First-principles data

crystal  space group  system  theory  remark  result  experiment
ordered Al1.5Ga0.5O3  R-3, #148  -2% equibiaxial strain in (0001)  HSE06@PBE  -  calculated electronic band gap 7.0 eV  Al1.5Ga0.5O3 (alloy, R-3c): band gap = 7.88 eV (film, XPS energy-loss onset)
B4N3P  P-43m, #215  -  r2SCAN  -  lowest ω_opt(Γ) (< 0 if imaginary) 499.6 1/cm  -
cubic PbVO3  Pm-3m, #221  FM ordering  WC  -  calculated electronic band gap 0.0 eV  -
ordered CdTe0.5Se0.5  P-4m2, #115  (001) plane strained biaxially by -4.5%, remaining dimensions unchanged  bond-order (force field)  -  E_strained − E_unstrained 39.24 meV/atom; mean in-plane stress (negative in compression) -5.027 GPa  -
zinc-blende BeO  -  -  r2SCAN  doubtful: it includes the strain energy of another functional's geometry  relative energy vs. the P42/mnm polymorph -8.98 meV/atom  -
NiAgCu4Al2  R3m  -0.8% uniaxial strain along [11-20]  PBE  -  near-Fermi-level density of states (DOS, window half-width ≈ 0.2 eV) 0.316 states/eV per atom; E_strained − E_unstrained 0.172 meV/atom; σ (uniaxial, tension positive) -0.181 GPa  -
HfZrTiN3  P-6m2, #187  -0.5% equibiaxial strain in (0001)  LDA  -  calculated electronic band gap 0.0 eV  -
B2 LaHg  -  -  PBEsol  -  a-axis lattice constant 3.841 Å; density 9.946 g cm⁻³; avg. NN distance r_NN 3.327 Å  a = 3.84 Å (A2, possibly ordered as B2)
GeSi2O6  C2, #5  +3.6% equibiaxial strain in (010)  rigid-ion Morse (force field)  -  E_strained − E_unstrained 9.546 meV/atom; mean in-plane stress (negative in compression) 3.112 GPa  -
C49 TiSi2  Cmcm, #63  uniaxial [010] strain of -1%  PBEsol  -  calculated electronic band gap 0.0 eV  unstrained TiSi2 (C49, Cmcm): band gap = 0 eV (metallic, no gap)
NbWS2Se2  -  two-dimensional (2D) nanosheet, uniaxially strained by +1% along a shortest lattice vector  PBEsol  -  near-Fermi-level density of states (DOS, window half-width ≈ 0.2 eV) 0.513 states/eV per atom; E_strained − E_unstrained 1.018 meV/atom; σ_2D (uniaxial, tensile positive) 1.087 N/m  -
NbTi5C2N2  C2, #5  +1% equibiaxial strain in (001)  r2SCAN  -  near-Fermi-level density of states (DOS, window half-width ≈ 0.2 eV) 0.590 states/eV per atom; E_strained − E_unstrained 3.313 meV/atom; mean in-plane stress (negative in compression) 4.600 GPa  -
Cd5MgS2Se4  P3m1, #156  -  r2SCAN+D3(BJ)  -  hole eff. mass (directional harmonic avg.) 0.407 m_0  -
Rb2KVF6  Fm-3m, #225  uniaxial [111] strain of -2.4%  PBEsol  -  average volume per atom 17 Å³/atom  unstrained Rb2KVF6 (Fm-3m): volume = 17.36 Å³/atom (diffraction)
orthorhombic ZnSiN2  -  +0.8% equibiaxial strain in (010)  MACE-MPA-0 (machine-learned potential)  -  average volume per atom 11 Å³/atom  -
Mn2Sb3V3O14  R-3m, #166  -  r2SCAN  -  net spin moment 0.5 μ_B/atom  -
NiPtCu6  Fm-3m, #225  -  EAM (force field)  -  average volume per atom 12 Å³/atom  -
Li6Hf2O7  C2/c, #15  uniaxial [100] strain of -2.4%  SevenNet-0+D3(BJ) (machine-learned potential)  -  average volume per atom 10 Å³/atom  -
Re3S4Cl  P-1, #2  +1.5% equibiaxial strain in (001)  LDA  -  electron band mass 1.15 m_0  -
ordered Ge1.5Si1.5N4  R3, #146  uniaxial strain ∥ [0001]: +1.5%, transverse dimensions constant  PBE  -  σ (uniaxial, tension positive) 6.438 GPa  -
TiWO5  Pm  -1% biaxial strain in the (001) plane  optB88-vdW  -  electron band mass 0.68 m_0  -
Mg4Ta2Se9  P-3c1  -  PBEsol  -  average volume per atom 23 Å³/atom  -
Co  Fm-3m  -  PBE  -  Debye temperature Θ_D from the average sound velocity 506.3 K  Debye temperature = 410 K (cubic)
ZnCl2  P42/mnm, #136  -  PBE  -  density 3.328 g cm⁻³; avg. NN distance r_NN 2.402 Å; a-axis lattice constant 6.195 Å; lattice constant c 3.543 Å; mean bond length between the Zn site and its 6 nearest neighbours 2.521 Å  ZnCl2 (tetragonal): density = 2.907 g/cm³